DFT results

crystal; symmetry; system; theory; remark; calculated lowest direct bandgap [eV]; experiment
AlInSc₂N₄; Pm; +0.5% (010) biaxial strain; evGW@r²SCAN; -; 3.314; -
NbRu2Al; Fm-3m; +1.5% biaxial strain in the (001) plane; HSE06 hybrid DFT; doubtful; 0.527; -
Mo₂AgLaO₈; I4̄; P = 5 GPa; RS-DDH+SOC; -; 4.113; -
MnAlSn; Pnma; +0.8% biaxial strain in the (001) plane; TPSS; -; 0.654; -
LaHAt₂; P6₃/mmc; -; TASK; -; 3.832; -
AlGaIn₃P₅; Cm; P = 2 GPa; r²SCAN+D3(BJ)-ATM; -; 1.784; -
ScBiO3; Cc; +3% biaxial strain in the (001) plane, other dimensions held; DFT-LDA; -; 2.802; -
GaAgSO₅; C2/c; lattice parameters set to AgInSO₅ values; r2SCAN meta-GGA; -; 1.906; -
Sn₃HfO₈; P4̄m2; -0.5% axial strain in the [001] direction; HSE06 hybrid DFT; -; 4.245; -
Sn₂S₃Te; P3̄m1; +1% (0001) biaxial strain; BEEF-vdW; -; 0.663; -
ZrCaGeO₅; C2/c; +0.8% (001) biaxial strain; r²SCAN+SOC; -; 4.475; -
Al₂InPAs₂; I4̄m2; uniaxial strain ∥ [110]: -3%, transverse dimensions constant; WC; -; 1.146; -
B3 BeS; -; -1.5% (110) biaxial strain; DSH; -; 7.254; -
wurtzite SiGe; P63mc; at 1 GPa; rSCAN; -; 0.793; -
Ca₂SrAs₂; P3̄m1; -; DD-RSH-CAM; -; 2.481; -
AgHg2GaS4; I-42m; +1% biaxial strain in the (001) plane; r2SCAN meta-GGA; -; 0.529; -
Pb2OSe; I-42d; -; PBE0; -; 1.331; -
W₂InScO₈; P3̄m1; P = 2 GPa; CAM-B3LYP; -; 7.086; -
NaAg2InCl6; R3; -; HSE06 hybrid DFT; -; 3.509; -
Ca₂RbCsAsSb; P4mm; -; HISS+SOC; -; 2.273; -
KLi₂NaI₄; I4̄2m; -; HSE06 hybrid DFT; -; 4.812; -
Zr₂SiGeO₈; I4̄m2; -1% (110) biaxial strain; HSE06 hybrid DFT; -; 6.715; -
HfSSe; P3m1; -; r²SCAN+D3(BJ); -; 1.083; -
GeO2; Cc; -; r²SCAN+D3(BJ); -; 4.319; GeO2 (rutile, P42/mnm): band gap 4.68 eV (10 K, optical absorption)